Computed values

Measurements on WS2 (2M (monoclinic, 1T' layers), C2/m) find a Debye temperature of 206.7 K (powder, calorimetric, heat capacity). vdW-DF-cx predicts that WS2 (space group Pa-3) has a transverse acoustic velocity v_T in polycrystalline form of 2.728 km s⁻¹ and a Debye temperature from elastic constants of 354.8 K.
PBE gives TaP (space group P-6m2) (at the lattice parameters of MoP) an average nearest-neighbor distance of 2.462 angstrom and an average distance from the Ta site to its 6 nearest neighbors of 2.462 angstrom.
PET-MAD-S 1.6 (machine-learned potential) gives Mg2PbZn3Te6 (space group P3m1) (remark: without LO-TO splitting) a highest optical phonon frequency at Γ of 281 cm-1.
PBEsol gives alpha-MnTe (opposite spins on successive (0001) layers) a magnetization M of 0.00 Bohr magnetons per atom.